Ca3Ga2O6 (space group I4/mmm) (pressurized to 9 GPa) was studied in MS-PBEl, where its theoretical band gap equals 2.16 eV. Within HSE, RbScS2 (space group R-3m) is found to have a theoretical band gap of 2.75 eV. Within HISS+SOC, Pb3CdSn2S6 (space group C2/m) is found to have a theoretical band gap of 0.53 eV. HBr phase III (space group Cmc21) (pressurized to 1.5 GPa) was studied in MS1, where its theoretical band gap equals 5.32 eV. Experiment gives GaP0.75As0.25 (alloy, F-43m) a band gap of 2.12 eV (300 K, indirect, single-crystal epitaxial film, optical measurement). Within SOGGA11, Ga4P3As (space group P-43m) (with the lattice vectors of Ga4P3Sb) is found to have a theoretical band gap of 0.79 eV. gamma-Ge3N4 (-1% [001] uniaxial strain) was studied in rMS-RPBEl, where its theoretical band gap equals 2.27 eV. Within TASK, Al5P3BiSb (space group R3m) is found to have a theoretical band gap of 0.37 eV. IrPt3Rh4 (space group R-3m) (pressurized to 3 GPa) was studied in HSE03, where its theoretical band gap equals 0.00 eV. Within PBEsol+DMFT, TiTa2W3 (space group P-3m1) is found to have a theoretical band gap of 0.00 eV. Within HSE, SrZnTeO5 (space group C2/c) is found to have a theoretical band gap of 3.69 eV. Within HSE, TiTaC (space group I41md) is found to have a theoretical band gap of 0.00 eV. ScSO (space group Cm) was studied in optB88-vdW, where its theoretical band gap equals 1.67 eV. Within r²SCAN, KCuSe (space group Cmcm) (with the lattice vectors of KCuS) is found to have a theoretical band gap of 1.75 eV. Within SG4, HfPtNiZn (space group Imm2) is found to have a theoretical band gap of 0.00 eV. TiNb4 (space group C2/m) was studied in HSEsol, where its theoretical band gap equals 0.00 eV. Cs2SnCl5Br (space group I4mm) was studied in PBE0, where its theoretical band gap equals 4.27 eV. Within GGA-PBEsol, Cu2ZnSnSe3Te (space group Cm) ((001) in-plane biaxial strain of +2.4%, no out-of-plane cell relaxation) is found to have a theoretical band gap of 0.00 eV. Within GGA-PBEsol, Mg3Zn5O8 (space group P3m1) is found to have a theoretical band gap of 1.27 eV. ScTaO4 (space group I-4m2) was studied in LDA, where its theoretical band gap equals 2.69 eV. KCaBiI6 (space group P312) (-0.8% biaxial strain parallel to (0001)) was studied in GGA-PBEsol, where its theoretical band gap equals 2.82 eV. In experiments on unstrained Ta3Sn (A15, Pm-3n), the band gap is 0 eV (a metal, no gap). Within r²SCAN+SOC, Ta3Sn (space group Pm-3n) (-3.6% biaxial strain in the (001) plane) is found to have a theoretical band gap of 0.00 eV. Within HSE03, GaAlNP (space group P3m1) (uniaxially strained by +4.5% along [0001], zero transverse strain) is found to have a theoretical band gap of 0.00 eV. LiNbO3-type ZnGeO3 was studied in DD-RSH-CAM+SOC, where its theoretical band gap equals 5.21 eV. In the lab, InP (P63mc) shows a band gap of 1.42 eV (nanostructure, 300 K, photoluminescence). wurtzite InP (space group P63mc) (-0.8% biaxial strain in the (11-20) plane) was studied in HSE, where its theoretical band gap equals 1.50 eV.